Computed values

PBEsol run on PtCu [Pm-3m] finished: volume = 13.1 Å^3/atom
r²SCAN+D4 run on ZnTe [R3m] finished: volume = 28.2 Å^3/atom; vs observed: ZnTe (F-43m): volume 28.22 Å³/atom (diffraction)
LDA run on Ca2AuO2Cl [R-3m], -1% biaxial strain in the (0001) plane finished: volume = 17.4 Å^3/atom
r2SCAN run on MgTaPd2 [Cmmm] (remark: doubtful) finished: volume = 15.9 Å^3/atom
r2SCAN run on MnCr2Co3 [C2/m] finished: volume = 10.4 Å^3/atom
r2SCAN run on Ti5Mo4 [P-3m1], +2.4% biaxial strain in the (10-10) plane finished: volume = 16.3 Å^3/atom
HSE06 run on Cd3ZnS2Te2 [R3m], -0.5% biaxial strain in the (0001) plane finished: volume = 28.5 Å^3/atom
r2SCAN run on NbCr6Mo [P4/mmm] finished: volume = 12.6 Å^3/atom
PBEsol run on NiAg4Al5 [P3m1], -2% biaxial strain in the (0001) plane finished: volume = 15.2 Å^3/atom
SevenNet-l3i5 (machine-learned potential) run on delafossite AgAlO2 [R-3m], -1.5% uniaxial strain along [11-20] finished: volume = 11.3 Å^3/atom; vs observed: unstrained AgAlO2 (P63/mmc): volume 11.09 Å³/atom (diffraction)
SevenNet-0 (machine-learned potential) run on Ir4Co5Ni [P4/mmm] finished: volume = 12.2 Å^3/atom
HSE06 run on Sc6C [P-31m] finished: volume = 22.4 Å^3/atom